Within HSE06, D1a Ni$_{4}$W is found to have a DOS near E$_{F}$ (about ±0.2 eV) of 0.512 states/eV per atom, a Hill shear modulus of 103.4 GPa, a Hill-averaged Young's modulus of 273.5 GPa, an elastic stiffness coefficient c$_{11}$ of 361.2 GPa, an elastic stiffness coefficient c$_{12}$ of 186.8 GPa and an elastic stiffness coefficient c$_{13}$ of 217.6 GPa. In experiments on Ni4W (alloy, Fm-3m), the Young's modulus is 253 GPa (film, nanoindentation).

NiIrSi$_{4}$ (space group R$\bar{3}$m, no. 166) (uniaxial strain ∥ [0001]: +1.6%, transverse dimensions constant) was studied in WC, where its DOS near E$_{F}$ (about ±0.2 eV) equals 0.224 states/eV per atom.

Cu$_{6}$Ni (space group C2/m, no. 12) (uniaxial strain ∥ [010]: -1.5%) was studied in HSE12, where its DOS near E$_{F}$ (about ±0.2 eV) equals 0.262 states/eV per atom, its elastic strain energy equals 0.806 meV/atom and its stress along the uniaxial loading direction (positive for tension) equals -1.568 GPa.

Within HISS+SOC, TiZr$_{4}$LuGe$_{4}$ (space group P4/m, no. 83) is found to have a DOS near E$_{F}$ (about ±0.2 eV) of 0.585 states/eV per atom.

Nb2PtAg3 (space group Pmm2) was studied in r2SCAN, where its DOS near E$_{F}$ (about ±0.2 eV) equals 0.444 states/eV per atom.

CrS (space group P6$_{3}$/mmc, no. 194) was studied in LDA (remark: not the ground state; doubtful: it relaxed to a cell whose proportions differ from the given one's by over 8%), where its DOS near E$_{F}$ (about ±0.2 eV) equals 1.255 states/eV per atom, its Fermi velocity averaged over the Fermi surface equals 2.744 10⁵ m/s and its highest spin moment of any atom equals 0.000 Bohr magnetons. In experiments on CrS (C2/c), the ordered moment is 3.4 μB (for Cr, 77 K).

LuFeNSe (space group P4/mmm) was studied in OFR2 (remark: not the ground state), where its DOS near E$_{F}$ (about ±0.2 eV) equals 0.803 states/eV per atom, its Fermi velocity averaged over the Fermi surface equals 2.746 10⁵ m/s, its DOS spin polarization near E$_{F}$ equals -57.50 % and its highest spin moment of any atom equals 2.914 Bohr magnetons.

Within mBEEF, GaAu$_{4}$Ca$_{2}$Ge$_{3}$ (space group P$\bar{4}$m2, no. 115) (at a pressure of 4 GPa) (remark: doubtful: the average over energy may be far from the value at the Fermi level itself, and can even change the other way) is found to have a DOS near E$_{F}$ (about ±0.2 eV) of 0.380 states/eV per atom.